InGeO3 (P-31m, #162) was studied in HSE06, where its calculated Eg^dir equals 3.01 eV. titanium(III) metaphosphate (TiP3O9) (Cc, #9) was studied in HSE06, where its calculated Eg^dir equals 3.10 eV. Within HSE06, tricalcium tungstate (Ca3WO6) (P2_1/c, #14) is found to have a calculated Eg^dir of 4.90 eV. Within HSE06+D3, chalcopyrite magnesium silicon arsenide is found to have a calculated Eg^dir of 1.68 eV, a calculated band gap including spin-orbit coupling of 1.64 eV, a ρ of 3.74 g/cm^3 and a formation energy ΔEcp relative to the most competing phases of -5 meV atom⁻¹. When MgSiAs2 (I-42d) is measured, the optical gap is 1.83 eV (at an unstated temperature) and the band gap is 1.83 eV. Within HSE06, tetragonal magnesium cobalt hydride is found to have a calculated Eg^dir of 2.61 eV. Within HSE06, BaSiN2 (Cmce, #64) is found to have a calculated Eg^dir of 4.30 eV, a ρ of 5.30 g/cm^3 and a formation energy ΔEcp relative to the most competing phases of -130 meV atom⁻¹. When BaSiN2 (Cmce) is measured, the optical gap is 4.1 eV (roughly, at an unstated temperature). Within HSE06, YInO3 (P63cm) is found to have a calculated Eg^dir of 3.91 eV, a ρ of 6.00 g/cm^3 and a formation energy ΔEcp relative to the most competing phases of 1 meV atom⁻¹. K2AuP (Cmcm, #63) was studied in HSE06, where its calculated Eg^dir equals 1.49 eV. tetragonal strontium bismuth tantalate was studied in HSE06, where its calculated Eg^dir equals 4.12 eV. Measurements on SrBi2Ta2O9 (Cmc21) find a band gap of 3.94 eV (photoconductivity). Within HSE06, Na2CdSnS4 (I-4, #82) is found to have a calculated Eg^dir of 3.01 eV. brownmillerite-type Sr2In2O5 was studied in HSE06, where its calculated Eg^dir equals 2.32 eV. Sc3MoO6 (Ia-3, #206) was studied in HSE06, where its calculated Eg^dir equals 3.08 eV, its calculated band gap including spin-orbit coupling equals 3.06 eV, its ρ equals 4.57 g/cm^3 and its formation energy ΔEcp relative to the most competing phases equals 16 meV atom⁻¹. Al2Sn2O7 (C2/c, #15) was studied in HSE06, where its calculated Eg^dir equals 4.03 eV, its ρ equals 4.72 g/cm^3 and its formation energy ΔEcp relative to the most competing phases equals 132 meV atom⁻¹. Within HSE06, TaSbO4 (Pnna, #52) is found to have a calculated Eg^dir of 4.19 eV. In experiments on TaSbO4 (Pna21), the band gap is 3.7 eV (powder, diffuse reflectance). Within HSE06, HgCd4Te5 (R3m) is found to have a calculated Eg^dir of 1.03 eV. Measurements on HgCd4Te5 (alloy, F-43m) find a band gap of 1.05 eV (300 K, optical transmission). Within HSEsol, ordered ZnSe0.25S0.75 (Pmn2_1, #31) is found to have a calculated Eg^dir of 3.09 eV, a calculated band gap including spin-orbit coupling of 3.03 eV, a ρ of 4.52 g/cm^3 and a formation energy ΔEcp relative to the most competing phases of 6 meV atom⁻¹. ZnSc2O4 (Fd-3m, #227) was studied in HSE06, where its calculated Eg^dir equals 4.89 eV, its ρ equals 4.37 g/cm^3 and its formation energy ΔEcp relative to the most competing phases equals 35 meV atom⁻¹. Within HSE06, NdSiSe3 (P2_1/c, #14) (remark: 4f levels left out) is found to have a calculated Eg^dir of 2.87 eV and a calculated band gap including spin-orbit coupling of 2.71 eV. ZnSeO3·H2O (P2_1/c, #14) was studied in HSE06, where its calculated Eg^dir equals 6.04 eV. Within HSE06, Cd3Te2S (P3m1, #156) is found to have a calculated Eg^dir of 0.98 eV. Within HSE06, Li2CdSnS4 (I-4, #82) is found to have a calculated Eg^dir of 3.20 eV. Experimentally, Li2CdSnS4 (orthorhombic, Pmn21) has a band gap of 3.26 eV. PbPtSe (P213) was studied in HSE06, where its calculated Eg^dir equals 0.38 eV. bismuth telluride (Bi2Te3) (Pnma, #62) was studied in r2SCAN+rVV10, where its calculated Eg^dir equals 0.78 eV. When Bi2Te3 (R-3m) is measured, the smallest direct gap is 0.18 eV. barium metasilicate (BaSiO3) (P2_1/c, #14) was studied in HSE06, where its calculated Eg^dir equals 6.49 eV.